Crystal; Space group; observed; Theory; Remark; Volume [Å³/atom]
CsRb2Cr3Se6; Cm, no. 8; -; mBEEF; -; 25.8
Ga4AlAsSb4; Cm; -; N12; -; 27.4
Mg4Mn3CdS4Te4; Cm, no. 8; -; PBEsol; -; 26.7
MgCo2As2; Fmmm, no. 69; -; HSE06; doubtful; 15.0
CaAuIn2; Cmcm; volume 23.29 Å³/atom (diffraction); PBEsol; -; 23.1
Sc2S3; R-3c, no. 167; -; r2SCAN; -; 21.2
Rb6Li2Ag4BiSb3; Cm, no. 8; -; PBEsol; -; 34.0
Cs5AuAs2; R-3m, no. 166; -; PET-OMat-S (machine-learned potential); -; 41.8
MgSc5Cu6; Immm, no. 71; -; r2SCAN; -; 16.7
ordered LaIn0.25Ga0.75; R-3m, no. 166; -; r2SCAN; -; 27.8
Ta3Co2Cu; P4/mmm, no. 123; -; PBEsol; -; 14.0
Pd8Cu2In; C2/m; -; r2SCAN; -; 14.7
Fe4Co4Ni5; I4/m, no. 87; -; PBEsol; -; 10.7
Ba2Ag2S2Se; C2/m, no. 12; -; PET-OMat-S+D3(BJ) (machine-learned potential); -; 28.0
Na3AuCo4O8; Imm2, no. 44; -; PBEsol; -; 10.1
Sc6Bi2SbSe3; C2/m, no. 12; -; PBEsol; -; 22.4
AgInTe2; Pna21, no. 33; AgInTe2 (I-42d): volume 33.02 Å³/atom (diffraction); r2SCAN+D3(BJ)-ATM; -; 33.6
Mn5Te6; R-3, no. 148; -; PET-OMat-S (machine-learned potential); -; 23.9
TiPd7; I4/mmm, no. 139; -; PBEsol; -; 14.5
Ta2Mo; I4/mmm, no. 139; -; SevenNet-l3i5 (machine-learned potential); -; 17.4
Ca4CdAu3Zn8; Cm, no. 8; -; PBEsol; -; 19.3
SrCaLa2Ag2Te6; Pm, no. 6; -; PET-OMat-S+D3(BJ) (machine-learned potential); -; 31.1
Zr4Ag; I4/mmm, no. 139; -; PET-OMat-S (machine-learned potential); -; 22.0
LiSi2As3; Imm2, no. 44; -; HSE06; -; 21.4
TiVO4; Pmma, no. 51; -; SevenNet-0 (machine-learned potential); -; 11.6
HfBC; P-6m2, no. 187; -; r2SCAN; -; 9.4
Sc4Au3Sn; R-3m; -; r2SCAN; -; 20.4
Hf2FePdSb2; I-42d; -; HSE06; -; 19.5
HfZr3Co4Ni4Zn4; P-43m, no. 215; -; r2SCAN+rVV10; -; 13.4
ScGe; I41/amd, no. 141; -; PET-OMAD-S (machine-learned potential); -; 18.5
La2FeAlC; P4/mmm, no. 123; -; rMS-RPBEl; doubtful; 21.6
HfZr3Ti2S4Se8; P1; -; rVV10; -; 24.0